DFT results

orthorhombic BiLa2K2Sb (Imm2), 1/1 superlattice | DFT-PBEsol | volume 35 Å³ per atom
trigonal GaAlP2 (P3m1), 3/3 superlattice | PET-OMat-S (machine-learned potential) | volume 21 Å³ per atom
trigonal Mo2Ti2CN3 (P3m1) | DFT-PBEsol | volume 10 Å³ per atom
tetragonal ZrHfGeSiO8 (I-4), 1/1 superlattice | DFT-r2SCAN | volume 10 Å³ per atom
trigonal SnGeSi6 (P3m1), 1/1 superlattice | GFN1-xTB (tight binding) | volume 23 Å³ per atom
alpha-caesium tin iodide | PET-OMat-S+D3(BJ) (machine-learned potential) | volume 48 Å³ per atom [lab value: CsSnI3 (Pnma): volume 43.59 Å³/atom (300 K, diffraction)]
orthorhombic ZnHgSeTe (Pmm2) | Stillinger-Weber (force field) | volume 28 Å³ per atom
trigonal GaIn2N3 (P3m1) | GFN1-xTB (tight binding) | volume 16 Å³ per atom